DFT results

CeNi₄Cd in F4̄3m, +1.5% axial strain along [001] at fixed cross-section by GGA-PBE => calculated E_gap 0.00 eV
zinc-blende ZnS in F4̄3m, under uniaxial strain of +0.8% in the [001] direction by PBE0@PBE => calculated E_gap 3.88 eV; vs lab value: unstrained ZnS (β, F-43m): band gap 3.6 eV (0 K)
TiMoSi₂ in Pmm2, +1.5% equibiaxial strain in (001) by LDA => calculated E_gap 0.00 eV
ordered AlAs₀.₂₅P₀.₇₅ in P4̄3m by GW (G₀W₀@PBE) => calculated E_gap 1.93 eV
BePdF₆ in R3̄, -3.6% equibiaxial strain in (0001) by GGA-PBE => calculated E_gap 1.53 eV
ordered MoS₁.₅Se₀.₅ in P3m1, -3% equibiaxial strain in (0001) by PBE0@PBE => calculated E_gap 1.91 eV; vs lab value: MoS1.5Se0.5 (alloy, P63/mmc): optical gap 1.79 eV (1 layer, photoluminescence)
Ga₂AlN₃ in P3m1, pressure: 16 GPa by GGA-PBEsol => calculated E_gap 2.79 eV; vs lab value: Ga2AlN3 (alloy, P63mc): band gap 4.09 eV (film, photoluminescence peak)
zinc-blende SiGe in F-43m, +2% uniaxial strain along [111], other dimensions held by HSE => calculated E_gap 1.07 eV; vs lab value: Si0.5Ge0.5 (alloy, amorphous): optical gap 1.45 eV (film, hydrogenated a-Si,Ge:H, about 50 at.% Ge, glow discharge, Tauc plot)
PtNi₃Cu₂Al₄ in P3m1, (101̄0)-plane biaxial strain: +1%, cell clamped out of plane by GGA-PBEsol => calculated E_gap 0.00 eV
Ga₂AlAs₃ in Imm2, +0.8% equibiaxial strain in (001) by PBE+D3(BJ) => calculated E_gap 0.74 eV
silver subfluoride (Ag2F) in P-3m1 by GGA-PBE => calculated E_gap 0.00 eV; vs lab value: band gap 0 eV (a metal, no gap)
ordered AlP₀.₂₅As₀.₇₅ in Pmm2, +2% equibiaxial strain in (001) by LAK => calculated E_gap 2.01 eV